{"compound": "diantimony pentoxide", "space_group": "C2/c", "method": "MS2", "formation energy [eV per atom]": -1.31, "measured": "formation enthalpy = -971.9 kJ/mol (298 K, Barin thermochemical tables)"}
{"compound": "chalcopyrite CdGeAs2", "space_group": "I-42d", "method": "r2SCAN meta-GGA", "C33 [GPa]": 81.0, "C44 [GPa]": 42.1, "measured": "C33 = 83.4 GPa (tetragonal, single crystal, 298 K), C44 = 43.2 GPa (single crystal)"}
{"compound": "stannite Cu2CdSnSe4", "space_group": "I-42m", "method": "r2SCAN+D4", "average volume per atom [Å^3/atom]": 24.2, "measured": "volume = 24.26 Å³/atom (diffraction)"}
{"compound": "UO2", "space_group": "Fm-3m", "method": "r2SCAN+rVV10", "isotropic shear modulus [GPa]": 89.4, "isotropic Young's modulus [GPa]": 234, "Poisson's ratio of a randomly oriented polycrystal": 0.309, "C11 [GPa]": 376, "C12 [GPa]": 118, "C13 [GPa]": 118, "measured": "shear modulus = 83 GPa (uraninite, 298 K), Young's modulus = 192.9 GPa (ceramic, 298 K, density 10.37 g/cm3), Poisson's ratio = 0.316 (single crystal, 298 K, Voigt-Reuss-Hill average of ultrasonic single-crystal constants), C11 = 396 GPa (298 K, ultrasonic pulse), C12 = 119 GPa (uraninite, 298 K)"}
{"compound": "Ti2CS", "space_group": "P63/mmc", "method": "r2SCAN+rVV10", "atomization energy per atom [eV per atom]": 6.62}
{"compound": "rock salt europium monoselenide", "method": "rVV10", "remark": "the same as without the splitting, since it is a metal in rVV10", "highest zone-centre mode frequency (LO/TO splitting included) [cm⁻¹]": 140, "measured": "zone-centre LO phonon = 189 cm⁻¹ (cubic, 2 K, IR measurement)"}
{"compound": "CsTmZnTe₃", "space_group": "Cmcm", "system": "on the r2SCAN+rVV10 structure", "method": "r2SCAN+rVV10 with independent particles and HSE06's gap, where absorption reaches 1 per μm", "remark": "4f levels left out", "calculated opt. band gap [eV]": 2.41}
{"compound": "calcium subnitride", "space_group": "R3̄m", "method": "HSE06+D3", "isotropic shear modulus [GPa]": 18.4, "isotropic Young's modulus [GPa]": 47.9, "Poisson's ratio of a randomly oriented polycrystal": 0.304, "C11 [GPa]": 115, "C12 [GPa]": 30.7, "C13 [GPa]": 6.8}
{"compound": "ilmenite-type nickel titanium oxide", "method": "r2SCAN+U, with HSE06's ε∞", "ε_s": 18.1, "measured": "static permittivity = 18 (ceramic)"}
{"compound": "spinel zinc manganese oxide", "method": "HSE06 hybrid DFT", "highest zone-centre mode frequency (LO/TO splitting included) [cm⁻¹]": 741}
{"compound": "chalcopyrite silver aluminum disulfide", "space_group": "I4̄2d", "method": "GGA-PBEsol", "formation energy [eV per atom]": -0.76}
{"compound": "thallous telluride", "space_group": "C2/c", "method": "r2SCAN0", "calculated energy gap [eV]": 1.73}